## tetragonal NbTe4 (niobium tetratelluride) in No. 124
LDA results
mean atomic volume: 28.1 Å³/atom
experiment: volume = 28.88 Å³/atom (diffraction)

## rhombohedral GeS (germanium(II) sulfide) in No. 160
GGA-PBEsol results
mean atomic volume: 19.3 Å³/atom
experiment: GeS (Pnma): volume = 20.48 Å³/atom (diffraction)

## In2AsSb in R-3m
MACE-MPA-0 (machine-learned potential) results
mean atomic volume: 26.1 Å³/atom

## orthorhombic NaO4Cl in Cmcm
RPBE+D3 results
mean atomic volume: 14.3 Å³/atom
experiment: volume = 13.58 Å³/atom (diffraction)

## monoclinic ordered Sn0.125Si0.875 in No. 12
r²SCAN results
mean atomic volume: 21.7 Å³/atom

## tetragonal ordered Hf0.5Ti0.5N in No. 123
LDA results
mean atomic volume: 10.2 Å³/atom

## monoclinic GeNi3PdSi in No. 11
MACE-MPA-0 (machine-learned potential) results
mean atomic volume: 12.3 Å³/atom

## orthorhombic TiSi (titanium monosilicide) in No. 65
GGA-PBEsol results
mean atomic volume: 14.1 Å³/atom

## rhombohedral antimony(III) iodide
PBE+D3(BJ) results
mean atomic volume: 40.4 Å³/atom
experiment: volume = 42.20 Å³/atom (diffraction)

## monoclinic ordered Bi2S0.5Se0.5Te2 in No. 12
PBE+D3(BJ) results
mean atomic volume: 31.2 Å³/atom

## tetragonal ordered NaTa0.5Nb0.5O3 in No. 83
LDA results
mean atomic volume: 11.5 Å³/atom

## δ-B2H8Mg
PET-OMat-S+D3(BJ) (machine-learned potential) results
mean atomic volume: 8.2 Å³/atom